* zircon VGdO4: r²SCAN bulk modulus B 134 GPa [experiment: bulk modulus 114.6 GPa (powder, ultrasonic measurements)]
* Sr-Pd-Cu compound SrPd8Cu4 [I4/mmm]: r²SCAN bulk modulus B 142 GPa
* Pd-Cd-In compound Pd5Cd2In [I4/mmm]: r2SCAN+rVV10 bulk modulus B 152 GPa
* cesium neodymium selenide (CsNd3Se4) [P63/mmc]: r2SCAN+rVV10 bulk modulus B 53 GPa
* ordered Hf0.5Zr1.5N [P-3m1]: r²SCAN bulk modulus B 161 GPa
* cadmium zinc selenide (CdZn2Se3) [Cc]: r2SCAN+rVV10 bulk modulus B 63 GPa
* Heusler GaNbNi2: r²SCAN bulk modulus B 203 GPa
* PdSnSe3 [C2/m]: r2SCAN+rVV10 bulk modulus B 27 GPa
* Ni3ZnB4O10 [P1]: r2SCAN+U bulk modulus B 147 GPa
* Ca2FeSbO6 [P21/m]: r²SCAN bulk modulus B 165 GPa
* zirconium titanium silicide (Zr2Ti3Si4) [P21/c]: r²SCAN bulk modulus B 152 GPa
* calcium titanium nitride (Ca4TiN4) [P-1]: r²SCAN bulk modulus B 97 GPa
* zinc platinum fluoride (ZnPtF6) [R-3]: r²SCAN bulk modulus B 42 GPa
* ordered SnSe0.25S0.75 [P-1]: r2SCAN+rVV10 bulk modulus B 32 GPa
* zirconium molybdenum silicide (Zr2MoSi2) [P4/mbm]: r²SCAN bulk modulus B 172 GPa
* cesium zinc phosphide (CsZnP) [P63/mmc]: r²SCAN bulk modulus B 38 GPa